HSE06 predicts that a free-standing 2D crystal of BiSbSTe<sub>2</sub> (remark: doubtful) has an IP of 6.33 eV.
PBE+U predicts that BiCrO<sub>3</sub> (Pnma, orthorhombic) has a length of lattice vector a of 5.674 Å, a lattice parameter b of 7.834 Å and a unit-cell parameter c of 5.464 Å.
optB88-vdW gives GeSn<sub>5</sub>N<sub>8</sub> (Pm, monoclinic) a calculated E<sub>gap</sub> of 0.18 eV.
PBEsol gives Sc<sub>2</sub>InGaO<sub>6</sub> (P-3m1, trigonal) (+0.8% (0001) biaxial strain) a relative change in the (0001) interplanar spacing of -0.535 %.
PBE predicts that FeO (P4<sub>2</sub>/mmc, tetragonal) (cell parameters taken from CuO) has a net spin moment of 1.40 μB/atom.
PBEsol gives Si<sub>3</sub>SnC<sub>2</sub> (P321, trigonal) a mean atomic volume of 14.5 A^3/atom.
PBE gives In<sub>4</sub>GaP<sub>2</sub>Sb<sub>3</sub> (R3m, rhombohedral) (uniaxially strained by +2.4% along [0001]) a unit-cell parameter c of 55.76 Å, a calculated density of 5.050 g/cm3, a ⟨d<sub>NN</sub>⟩ of 2.670 Å, a minimum first-shell coordination distance d<sub>min</sub> of Ga of 2.411 Å and a maximum distance from Ga to its first-shell neighbors of 2.411 Å.
SCAN gives Hf5ZrN6 (P4/mmm) a DOS within ~0.4 eV of E<sub>F</sub> of 0.288 states/eV per atom.
PBE+U gives MnFe<sub>3</sub>P<sub>4</sub>O<sub>16</sub> (Pm, monoclinic) a formation enthalpy of -2.36 eV/atom.
PBE+U predicts that SrCa2Mn2O6 (I4/mmm) has a maximum atom-resolved spin moment of 3.610 μB.
PBEsol gives SnSi3O8 (P3m1) a formation enthalpy of -2.41 eV/atom.
PBEsol predicts that MoN (P6<sub>3</sub>/mmc, hexagonal) (uniaxially strained by +0.8% along [0001]) has a mean atomic volume of 9.9 A^3/atom. Experimentally, unstrained MoN (P63mc) has a volume of 10.01 Å³/atom (diffraction).
PBEsol gives HfSnO<sub>4</sub> (Cmmm, orthorhombic) (uniaxially strained by +2% along [010], zero transverse strain) a ⟨d<sub>NN</sub>⟩ of 2.079 Å, a minimum first-shell coordination distance d<sub>min</sub> of O of 2.067 Å and a maximum distance from O to its first-shell neighbors of 2.118 Å.
PET-OMat-S (machine-learned potential) predicts that PbNi3S4 (Pmmm) has a mean atomic volume of 19.2 A^3/atom.
PBEsol gives InGa<sub>2</sub>As<sub>3</sub> (I-4m2, tetragonal) (+1.6% (001) biaxial strain) an E<sub>strain</sub> of 3.472 meV/atom and an average in-plane stress (σ<sub>xx</sub> + σ<sub>yy</sub>)/2 (tensile > 0) of 1.432 GPa.
PBE gives TaSi3Ge4 (P-43m) a B<sub>0</sub> of 70 GPa.
r2SCAN gives MgZnO<sub>2</sub> (Cm, monoclinic) (uniaxially strained by +4.5% along [001]) (remark: doubtful: it includes the strain energy of another functional's geometry) an E<sub>strain</sub> of 14.89 meV/atom.
revPBE+D3(BJ) predicts that Li<sub>3</sub>Ge (Fm-3m, cubic) has a B<sub>0</sub> of 41 GPa.
HSE06 predicts that In<sub>2</sub>PAs (I-42d, tetragonal) (uniaxially strained by +1% along [001]) has a calculated smallest direct gap of 0.623 eV.
PBEsol predicts that Zn<sub>3</sub>PSb (Pmm2, orthorhombic) (-2.4% (001) biaxial strain) (remark: doubtful) has a DOS within ~0.2 eV of E<sub>F</sub> of 0.192 states/eV per atom and an E<sub>strain</sub> of 8.302 meV/atom.
PBEsol predicts that NbP (I4<sub>1</sub>md, tetragonal) (+1% (001) biaxial strain) has a length of lattice vector a of 3.354 Å, a unit-cell parameter c of 11.20 Å, a calculated density of 6.534 g/cm3, a ⟨d<sub>NN</sub>⟩ of 2.526 Å, a minimum first-shell coordination distance d<sub>min</sub> of Nb of 2.526 Å and a maximum distance from Nb to its first-shell neighbors of 2.540 Å. When unstrained NbP (NbAs type, I41md) is measured, a = 3.33, c = 11.38 Å. When unstrained NbP (β, I41md) is measured, the density is 6.48 g/cm³.
PBEsol gives Lu<sub>3</sub>GeN<sub>3</sub>O<sub>2</sub> (Fmm2, orthorhombic) (remark: doubtful) a hole effective mass m<sub>h</sub>* harmonically averaged over directions of 0.959 m0.
PET-OMat-S (machine-learned potential) predicts that Cd<sub>2</sub>STe (P3m1, trigonal) has a mean atomic volume of 31.0 A^3/atom.
MACE-MPA-0 (machine-learned potential) predicts that La<sub>2</sub>YTi<sub>3</sub>O<sub>9</sub> (P-3m1, trigonal) has a mean atomic volume of 12.2 A^3/atom.